Calculations on RbPb2PBr2 in P-6m2 (biaxially strained by +2% in the (0001) plane) with PET-MAD-S 1.6 (machine-learned potential) yield an E_strained − E_unstrained of 3.821 meV/atom and an average of the two in-plane principal stresses (tension taken as positive) of 0.922 GPa.
Calculations on elemental selenium (Se) in P3_121 with PBE+D3 yield a softest optical mode frequency at q = 0 (negative if unstable) of 115.0 1/cm.
Calculations on PbTiO2Te in P4/mmm with PBE yield an average volume per atom of 19.0 Å3/atom.
Calculations on Na2CoNiO4 in P-3m1 (biaxially strained by +1.6% in the (0001) plane, cell otherwise fixed) with PBEsol yield an average distance from each atom to its closest neighbor of 2.060 Å, a minimum distance from O to its nearest neighbors of 1.949 Å and a maximum distance from O to its first-shell neighbors of 1.971 Å.
Calculations on Ga3AlN2P2 in P3m1 (biaxially strained by +1% in the (11-20) plane) with PET-OMat-S (machine-learned potential) yield an E_strained − E_unstrained of 2.140 meV/atom and an average of the two in-plane principal stresses (tension taken as positive) of 2.066 GPa.
Calculations on ordered InP0.2As0.8 in R3m with GFN1-xTB (tight binding) yield an average volume per atom of 27.8 Å3/atom.
Calculations on K2ClF in P4/mmm with PBE yield a c33 of 43.81 GPa, a c44 of 8.32 GPa, a Poisson's ratio (Voigt–Reuss–Hill average) of 0.260, an isotropic aggregate V_P of 4.175 km s⁻¹, a S-wave velocity of the polycrystalline material of 2.379 km s⁻¹ and a θ_D from elastic constants of 261.6 K.
Calculations on SnSSe in P-3m1 with GW (G0W0@PBE) yield a computed direct gap E_g,dir of 1.717 eV.
With PBEsol, we obtain for ordered AlP0.6As0.4 in I-4m2 a c13 of 61.37 GPa, a c33 of 118.8 GPa, a c44 of 56.08 GPa, a Poisson's ratio (Voigt–Reuss–Hill average) of 0.273, a hardness (Vickers, empirical estimate) of 6.527 GPa and an isotropic aggregate V_P of 6.878 km s⁻¹.
Calculations on Ag3AlO3 in R32 with WC yield a near-Fermi-level density of states (DOS, window half-width ≈ 0.2 eV) of 0.497 states/eV per atom.
Calculations on ordered W0.25Mo0.75 in Cmmm (under uniaxial strain of -3% in the [010] direction) with PBEsol yield a length of lattice vector a of 3.168 Å, a cell length b of 4.304 Å, a unit cell dimension c of 8.977 Å, a crystallographic density D_x of 12.80 g/cc, an average distance from each atom to its closest neighbor of 2.672 Å and a minimum distance from W to its nearest neighbors of 2.672 Å.
In experiments on unstrained K2Si2O5 (Cc), the volume is 15.15 Å³/atom (150 K, diffraction). Calculations on dipotassium disilicate (K2Si2O5) in I4_1/a (biaxially strained by +1% in the (110) plane) with PBEsol yield an average volume per atom of 16.5 Å3/atom.
Calculations on HgZnSSe in R3m (biaxially strained by +3% in the (0001) plane, cell otherwise fixed) with HSE06@PBE yield a computed band gap of 1.04 eV.
Calculations on NaHMn2O5 in Cm with PBE (remark: not the ground state) yield a ΔH_f of -1.48 eV per atom.
Calculations on Sc2InGaO6 in R-3 (R-3 site ordering, fraction of unlike pairs = 0%) with PBEsol yield a ΔH_f of -2.69 eV per atom.
Calculations on TaWCo6 in P-6m2 (-0.75% biaxial strain in the (11-20) plane) with PBEsol yield an out-of-plane strain ε_⊥ for the (11-20) orientation of 0.587 %.
With PBE+D3(BJ), we obtain for Pt3Se4Te2 in P-3m1 (biaxially strained by +0.75% in the (0001) plane) an average volume per atom of 21.3 Å3/atom.
With r2SCAN, we obtain for RuCuAl4 in P4/mmm (remark: doubtful: it includes the strain energy of another functional's geometry) a ΔH_f of -0.32 eV per atom.
With PBE, we obtain for HfZrO4 in P-4m2 (+3.6% biaxial strain in the (001) plane, other dimensions held) an E_strained − E_unstrained of 47.66 meV/atom and an average of the two in-plane principal stresses (tension taken as positive) of 17.49 GPa.
Calculations on Ba2LaTaO6 in R-3 with MACE-MPA-0 (machine-learned potential) yield an average volume per atom of 16.6 Å3/atom.
With r2SCAN, we obtain for ordered In0.75Ga0.25As in R3m an average volume per atom of 27.1 Å3/atom.
Calculations on Ir2TlPb2 in P-3m1 (under uniaxial strain of -1.2% in the [0001] direction) with PBE yield a density of states at the Fermi level of 0.332 states/eV per atom.
Calculations on MgCdSTe in P3m1 (biaxially strained by +3% in the (0001) plane, cell otherwise fixed) with PW91 yield a softest optical mode frequency at q = 0 (negative if unstable) of 42.99 1/cm.
With PBE+D3(BJ), we obtain for ordered MoS0.75Se1.25 in P3m1 (P3m1 site ordering, fraction of unlike pairs = 25%) a computed direct gap E_g,dir of 0.525 eV.
With TPSS, we obtain for Ni5Ge3 in C2/c (under uniaxial strain of +2% in the [001] direction) a computed band gap of 0.00 eV.
Experimentally, unstrained SnTe (rock salt, Fm-3m) has a zone-centre TO phonon of 3.2 meV (4 K). Calculations on cubic tin monotelluride (biaxially strained by -1.5% in the (001) plane) with PBEsol (remark: without LO-TO splitting) yield a maximum zone-center phonon frequency (no LO-TO splitting) of 53 1/cm.
Measurements on Nb2N (P-31m) find a = 5.267, c = 4.988 Å (β). Measurements on Nb2N (phase not stated) find a density of 8.31 g/cm³ (X-ray). With PBE, we obtain for beta-niobium subnitride a crystallographic density D_x of 8.171 g/cc, an average distance from each atom to its closest neighbor of 2.164 Å, a length of lattice vector a of 5.309 Å, a unit cell dimension c of 4.991 Å and an average nearest-neighbor distance at the 3-coordinate Nb site of 2.167 Å.
With PBEsol, we obtain for K2Hg3Si2S8 in C2 (using the K2Hg3Ge2S8 cell parameters) an orientationally averaged effective hole mass (harmonic average) of 0.870 m₀.
With PBE, we obtain for CaAgOF in P4/nmm (remark: doubtful) an orientationally averaged effective hole mass (harmonic average) of 1.310 m₀.
Calculations on Ti2V8MnBi5 in I422 with PBE yield a maximum atom-resolved spin moment of 1.170 μB.
Calculations on Ruddlesden-Popper barium orthoplumbate (pressure: 10 GPa) with HSE06@PBE yield a computed direct gap E_g,dir of 3.331 eV.
Calculations on MoW3S6Se2 in Cm (under uniaxial strain of +0.8% in the [001] direction) with PBE+D3(BJ) (remark: doubtful) yield an electron effective mass of 0.53 m₀.